First-principles data

Gd2GeO5 [C2/c], at 300 K | r²SCAN | lattice thermal conductivity: 2.6 W/(m K) | isotopically pure lattice thermal conductivity: 2.6 W/(m K) | lattice thermal conductivity in 100 nm grains: 2.0 W/(m K) | lattice thermal diffusivity: 1.2 mm²/s | isochoric heat capacity: 2.22 MJ/(m³ K) | heat capacity weighted anharmonic linewidth percent of frequency: 2.4
BaGa2SiSe6 [P1] | HSE | electronic permittivity: 6.06 | refractive index: 2.46 | birefringence: 0.086 | reflectance below the gap: 0.178 | electronic polarisability: 39.2 Å³ per formula unit
wurtzite-derived Zn₃MoN₄ | r²SCAN | rms displacement along one axis at 0 K (Zn): 0.042 Å | rms displacement along one axis at 0 K (Mo): 0.031 Å | rms displacement along one axis at 0 K (N): 0.053 Å
RuOCl2 [Immm] | r2SCAN+rVV10 | volume: 18.2 Å³ per atom
molybdenum sesquisulfide (Mo₂S₃) [P2₁/m] | r²SCAN | nearest neighbours (Mo–S): 2.32 Å
MgTiRhAl [F-43m] | r²SCAN (remark: without LO-TO splitting) | highest zone-center phonon frequency: 369 cm⁻¹
SrMg₂F₆ [P3̄1m], temperature: 300 K | r²SCAN | cubic forces at classical thermal displacements percent of harmonic: 19 | four phonon percent of heat carrying phonons scattering: 8 | tunnelling percent of conductivity: 7
BaBi₂O₆ [P3̄1m] | r²SCAN | energy above hull: 0.0 meV/atom | cohesive energy: 4.12 eV/atom | density: 6.88 g/cm³ | formation energy with spin-orbit coupling: -1.396 eV/atom
Sm₂SCl₄ [C2/c], conduction-band electrons | r2SCAN + spin-orbit coupling | Seebeck coefficient at 900 K (doping 1e+18 per cm³): -783 μV/K | Seebeck coefficient at 900 K (doping 1e+19 per cm³): -584 μV/K | Seebeck coefficient at 900 K (doping 1e+20 per cm³): -386 μV/K | Seebeck coefficient at 900 K (doping 1e+21 per cm³): -187 μV/K
Ag₂BeSnSe₄ [I4̄2m] | r2SCAN+rVV10 | mean on site force constant (Ag): 53 N/m | mean on site force constant (Be): 98 N/m | mean on site force constant (Sn): 178 N/m | mean on site force constant (Se): 124 N/m
strontium lithium nitridoaluminate (LiSrAl₃N₄) [P1̄], positive charge carriers (holes) | HSE06 + spin-orbit coupling | Seebeck coefficient at 900 K (doping 1e+18 per cm³): 706 μV/K | Seebeck coefficient at 900 K (doping 1e+19 per cm³): 508 μV/K | Seebeck coefficient at 900 K (doping 1e+20 per cm³): 311 μV/K | Seebeck coefficient at 900 K (doping 1e+21 per cm³): 130 μV/K
SrIn₂Se₄ [Cccm], temperature: 300 K | r2SCAN+rVV10 | lattice thermal conductivity: 1.8 W/(m K) | isotopically pure lattice thermal conductivity: 1.8 W/(m K) | lattice thermal conductivity in 100 nm grains: 1.3 W/(m K) | lattice thermal diffusivity: 1.3 mm²/s | isochoric heat capacity: 1.37 MJ/(m³ K) | heat capacity weighted anharmonic linewidth percent of frequency: 1.9
Mg₃MoO₆ [R3̄] | r²SCAN | vibrational free energy (50 K): 71 meV/atom | vibrational free energy (100 K): 70 meV/atom | vibrational free energy (200 K): 63 meV/atom | vibrational free energy (298 K): 49 meV/atom | vibrational free energy (600 K): -28 meV/atom | vibrational free energy (1000 K): -186 meV/atom
cotunnite-type SnCl2 [Pnma] | r2SCAN and r2SCAN+rVV10 | highest polar longitudinal frequency: 260 cm-1
sodium yttrium bromide (Na₃YBr₆) [P2₁/c] | r2SCAN+rVV10 | mean on site force constant (Na): 25 N/m | mean on site force constant (Y): 144 N/m | mean on site force constant (Br): 51 N/m
CsTmCoS3 [Cmcm], at 600 K | r2SCAN+rVV10 | median speed (heat carriers along the worst direction): 1.4 km/s | median lifetime (heat carriers along the worst direction): 10 ps
BaPdSi [P2₁3] | HSE06 + spin-orbit coupling | undoped Seebeck coefficient with scattering by density of states (300 K): -4 μV/K | undoped Seebeck coefficient with scattering by density of states (600 K): -8 μV/K | undoped Seebeck coefficient with scattering by density of states (900 K): -12 μV/K
rooseveltite (bismuth arsenate) | r²SCAN | volume: 13.5 Å³ per atom [measured: volume 13.35 Å³/atom (diffraction)]
tungsten (W), temperature: 300 K | r²SCAN | median free path (heat carriers): 190 nm | median speed (heat carriers): 2.3 km/s | median lifetime (heat carriers): 58 ps
CaY₂Se₄ [Imma], temperature: 300 K | r2SCAN+rVV10 | lattice thermal conductivity: 4.6 W/(m K) | isotopically pure lattice thermal conductivity: 4.7 W/(m K) | lattice thermal conductivity in 100 nm grains: 2.9 W/(m K) | lattice thermal diffusivity: 3.3 mm²/s | isochoric heat capacity: 1.42 MJ/(m³ K) | heat capacity weighted anharmonic linewidth percent of frequency: 0.93
Cs₃ZnH₅ [I4/mcm] | r²SCAN (remark: without LO-TO splitting) | highest zone-center phonon frequency: 1507 cm⁻¹
silicon carbide (SiC) [P3m1], conduction-band electrons | HSE06 + spin-orbit coupling | Seebeck coefficient at 900 K (doping 1e+18 per cm³): -620 μV/K | Seebeck coefficient at 900 K (doping 1e+19 per cm³): -422 μV/K | Seebeck coefficient at 900 K (doping 1e+20 per cm³): -230 μV/K | Seebeck coefficient at 900 K (doping 1e+21 per cm³): -67 μV/K
Ag₂In₂SiS₆ [Cc] | r²SCAN | rms displacement at 298 K (Si, a): 0.096 Å | rms displacement at 298 K (Si, b): 0.106 Å | rms displacement at 298 K (Si, c): 0.097 Å | rms displacement at 298 K (S, a): 0.119 Å | rms displacement at 298 K (S, b): 0.127 Å | rms displacement at 298 K (S, c): 0.122 Å
HgZnSe2 [Pmn21] | r2SCAN and r2SCAN+rVV10 | highest polar longitudinal frequency: 233 cm-1
Ba3SnO [Imma], holes | r2SCAN + spin-orbit coupling (remark: The undoped crystal's own electrons and holes change the coefficient by 10 μV/K or more up to 10¹⁹ per cm³ at 300 K, up to 10²⁰ at 600 K and up to 10²⁰ at 900 K, and the second set's often at heavier doping and lower temperature too. Those values hang on the gap, and on giving electrons and holes the same relaxation time. r2SCAN usually makes a gap too narrow. HSE06 gives these bands a gap of 0.02 eV) | highest power factor over relaxation time (with a coefficient of at least 100 microvolt per K, 300 K): 4.4 ×10¹⁰ W/(m K² s) | highest power factor over relaxation time (with a coefficient of at least 100 microvolt per K, 600 K): 9.4 ×10¹⁰ W/(m K² s)
Sr₂CuTe₂F₂ [P4̄m2], temperature: 300 K | r²SCAN (remark: metallic, and in good metals electrons carry most of the heat; the lattice part leaves out scattering by electrons, so may be too high) | lattice thermal conductivity: 2.3 W/(m K) | isotopically pure lattice thermal conductivity: 2.3 W/(m K) | lattice thermal conductivity in 100 nm grains: 1.7 W/(m K) | lattice thermal diffusivity: 1.4 mm²/s | isochoric heat capacity: 1.69 MJ/(m³ K) | heat capacity weighted anharmonic linewidth percent of frequency: 2.7
AgAlGeO₄ [I4̄] | r²SCAN | highest polar longitudinal frequency: 924 cm-1
CaAs2S4 [P1] | r2SCAN+rVV10 and r2SCAN (remark: signs depend on the cell's orientation) | piezoelectric stress coefficient (e21): -0.10 C/m² | piezoelectric stress coefficient (e22): 0.19 C/m² | piezoelectric stress coefficient (e23): 0.03 C/m² | piezoelectric stress coefficient (e24): 0.09 C/m² | piezoelectric stress coefficient (e25): -0.02 C/m² | piezoelectric stress coefficient (e26): 0.00 C/m²
PrRh₃B₂ [P6/mmm] | r²SCAN | resistivity rise at 300 K: 0.37 % per K | resistivity at 77 K: 6.3 μΩ cm | resistivity of 8nm wire along best of three axes at 300 K: 20 μΩ cm | current weighted mean free path at 300 K: 3.7 nm | Drude lifetime at 300 K: 5.4 fs | electronic thermal conductivity by Wiedemann Franz at 300 K: 20 W/(m K)
La₃AlCrS₇ [P2₁] | r2SCAN and PBEsol+U (remark: signs depend on the cell's orientation) | piezoelectric stress coefficient (e34): 0.11 C/m² | piezoelectric stress coefficient (e36): -0.06 C/m²
IrSe₂F [R3m], temperature: 600 K | r2SCAN+rVV10 | median free path (heat carriers): 26 nm | median speed (heat carriers): 2.6 km/s | median lifetime (heat carriers): 8.6 ps
BaIn2O4 [Pnma], holes | r2SCAN + spin-orbit coupling (remark: The holes are so heavy that they may hop rather than move in bands, which the calculation assumes) | Seebeck coefficient at 600 K (doping 1e+18 per cm³): 837 μV/K | Seebeck coefficient at 600 K (doping 1e+19 per cm³): 638 μV/K | Seebeck coefficient at 600 K (doping 1e+20 per cm³): 440 μV/K | Seebeck coefficient at 600 K (doping 1e+21 per cm³): 242 μV/K